{"compound": "alpha-GeTe", "space_group": "R3m", "measured": "GeTe (Fm-3m): volume = 26.81 Å³/atom (diffraction)", "method": "DFT-PBE", "volume [Å³/atom]": 28.1}
{"compound": "Cd1 Mg1 O4 Zn2", "space_group": "Amm2", "system": "-0.75% uniaxial strain along [010]", "method": "PBE+D4", "volume [Å³/atom]": 13.8}
{"compound": "Ir1 Mo4 Nb2 Pt1", "space_group": "Pm", "system": "+0.8% uniaxial strain along [010]", "method": "DFT-r2SCAN", "volume [Å³/atom]": 16.1}
{"compound": "Ge1 Ni2 Si1", "space_group": "Pmc2_1", "system": "-3% biaxial strain in the (001) plane", "method": "DFT-PBEsol", "volume [Å³/atom]": 12.2}
{"compound": "Cu1 Rh1", "space_group": "P-6m2", "method": "PET-OMat-S (machine-learned potential)", "volume [Å³/atom]": 13.2}
{"compound": "Nb1 O6 Zr2", "space_group": "P-3m1", "method": "DFT-PBEsol", "volume [Å³/atom]": 10.5}
{"compound": "Cd2Zn3Se4Te", "space_group": "Imm2", "method": "DFT-PBE", "volume [Å³/atom]": 27.1}
{"compound": "niobium digermanide", "space_group": "Cmcm", "method": "DFT-PBE", "volume [Å³/atom]": 17.0}